Calculated properties

Compound; Symmetry; Case; Method; Remark; Result; experiment
ZrTiS2Se2; P3m1; -3% biaxial strain in the (0001) plane; SevenNet-0+D3(BJ) (machine-learned potential); -; volume 20.4 Å³ per atom; -
BiIn3O6; R3; +2% biaxial strain in the (0001) plane; MACE-MPA-0 (machine-learned potential); -; "energy relative to the unstrained structure 8.540 meV/atom; direction-averaged in-plane stress σ_ip (positive for tension) 4.851 GPa"; -
SnZnAc2; Fm-3m, cubic; under biaxial strain of +1% in the (001) plane; MACE-MPA-0 (machine-learned potential); without LO-TO splitting; highest-frequency Γ mode without LO–TO splitting 101 cm⁻¹; -
FeF2; P42/mnm, tetragonal; -; MACE-MPA-0 (machine-learned potential); -; bulk modulus 104 GPa; bulk modulus 100 GPa
ordered Ba0.5Ca0.5ZrO3; P4/mmm, tetragonal; -; DFT-r2SCAN; doubtful: it includes the strain energy of another functional's geometry; formation energy per atom -3.53 eV/atom; -
ZnMnTe2; Cm, monoclinic; under biaxial strain of +0.75% in the (010) plane; DFT-PBE; -; magnetic moment 0.00 Bohr magnetons per atom; -
Pt3FeB4; Cm, monoclinic; with the lattice vectors of FeNi3B4; DFT-PBEsol; -; "mean nearest-neighbour (NN) spacing 1.904 Å; mean Pt-site bond distance (CN = 7) 2.147 Å"; -
BiSb; P21/m, monoclinic; under uniaxial strain of -1% in the [001] direction; MACE-MPA-0 (machine-learned potential); -; volume 34.7 Å³ per atom; -
Ti2ZrPb3O9; Pmm2, orthorhombic; under biaxial strain of +3% in the (010) plane; DFT (LDA); -; volume 13.4 Å³ per atom; -
In2B2P3Sb; Amm2, orthorhombic; -; DFT-PBEsol; -; formation energy per atom 0.16 eV/atom; -
In8CuAg3; C222, orthorhombic; under uniaxial strain of -2.4% in the [100] direction; PET-OMat-S (machine-learned potential); doubtful: it relaxed to a cell whose proportions differ from the given one's by over 8%; "energy relative to the unstrained structure 0.998 meV/atom; σ_uniaxial (tensile > 0) -0.495 GPa"; -
Nb2Ta4N3; Cm, monoclinic; under biaxial strain of -1% in the (001) plane; DFT-PBE; -; calculated electronic band gap 0.00 eV; -
SrRuO3; I4/mcm; +2% biaxial strain in the (001) plane; rev-vdW-DF2; -; "density of states within about 0.2 eV of the Fermi energy 0.617 states/eV per atom; spin polarisation in the vicinity of the Fermi level -22.39 %; maximum local spin moment 1.139 μB"; SrRuO3 (Pnma): ordered moment 1.4 μB (for Ru, at a low temperature, by neutron diffraction, on a powder)
ordered Sn0.25Si0.75C; P-43m, cubic; under uniaxial strain of +1.6% in the [111] direction; MACE-MPA-0 (machine-learned potential); -; volume 11.9 Å³ per atom; -
Fe2PtNi; Pmmm; +1.6% biaxial strain in the (010) plane; DFT-PBEsol; -; volume 12.3 Å³ per atom; -
ordered CdSe0.5S0.5; P-4m2, tetragonal; (001) biaxial strain, ε_∥ = +1.5%, ε_⊥ = 0; SevenNet-0 (machine-learned potential); without LO-TO splitting; highest-frequency Γ mode without LO–TO splitting 219 cm⁻¹; -
V2ScYSi4S4; I4mm, tetragonal; under biaxial strain of +0.8% in the (001) plane; RPBE; -; density of states within about 0.4 eV of the Fermi energy 0.459 states/eV per atom; -
VTi2ZrS8; P2/m, monoclinic; -; DFT-PBEsol; -; magnetic moment 0.07 Bohr magnetons per atom; -
Co2ThH2; P6/mmm, hexagonal; -; DFT-PBEsol; -; "density of states within about 0.2 eV of the Fermi energy 0.656 states/eV per atom; isotropic shear modulus μ (Hill approximation) 39.18 GPa; aggregate Young's modulus Y (VRH) 108.7 GPa; elastic tensor component C11 230.4 GPa; elastic tensor component C12 170.6 GPa; elastic tensor component C13 108.6 GPa"; -
Co3NiSiPb; P3m1, trigonal; under uniaxial strain of -0.5% in the [0001] direction; MACE-MPA-0 (machine-learned potential); -; volume 13.4 Å³ per atom; -
SnGe; P63mc; -; PET-MAD-S 1.6 (machine-learned potential); -; volume 29.1 Å³ per atom; -
B2 AlCo; -; -; MACE-MPA-0 (machine-learned potential); -; bulk modulus 190 GPa; bulk modulus 162 GPa (CsCl type)
TiMoSe4; P-6m2; +2.25% shear strain between [0001] and [11-20]; GFN1-xTB (tight binding); doubtful: it relaxed to a cell whose proportions differ from the given one's by over 8%; "density of states within about 0.2 eV of the Fermi energy 0.325 states/eV per atom; energy relative to the unstrained structure -0.098 meV/atom; τ -0.076 GPa"; -
Ga3As2Sb; P3m1, trigonal; [11-20]–[1-100] shear strain: +4.5%; DFT-PBE; doubtful: so small a gap may close between the k-points; calculated electronic band gap 0.03 eV; -